CsSrCaO6I in R3 by hybrid DFT (HSE06) → computed bandgap energy 4.2 eV
WMoGe4 (010) surface in No. 65, film thickness 16.4 Å by DFT (PBEsol) → computed bandgap energy 0.0 eV
Sb4S2SeTe3 in No. 8, ultrathin sheet, thickness 1 layer by HSE06+D3(BJ) → computed bandgap energy 1.3 eV
RuSe2 (001) surface in No. 205, film thickness 6.0 Å by DFT (PBEsol) → computed bandgap energy 0.5 eV [experiment: bulk RuSe2 (Pa-3): band gap 0.76 eV (single crystal, optical absorption)]
YRhSb (110) surface in No. 216, film thickness 6.9 Å by DFT (r2SCAN) → computed bandgap energy 0.0 eV
Y4Al2O (100) surface in No. 139, film thickness 4.5 Å by SOGGA → computed bandgap energy 0.0 eV
Tl2HgSe2 (010) surface in No. 55, film thickness 5.7 Å by hybrid DFT (HSE06) → computed bandgap energy 1.9 eV
CsRb2ScF6 in No. 225 by WC → computed bandgap energy 5.9 eV
Co3Zn2Ge2, (0001) surface slab, thickness t ≈ 13 Å (ordered-cell indices) by vdW-DF2 → computed bandgap energy 0.0 eV
Co2PdAl3 (110) surface in No. 123, film thickness 7.9 Å by DFT (r2SCAN) → computed bandgap energy 0.0 eV
Ca2Cu3Ga in P63/mmc, (10-10) surface, 4.6 Å film by DFT (r2SCAN) → computed bandgap energy 0.0 eV
Ag2TcI6 in R-3, sheet, 1 layer by vdW-DF3-opt1 → computed bandgap energy 0.0 eV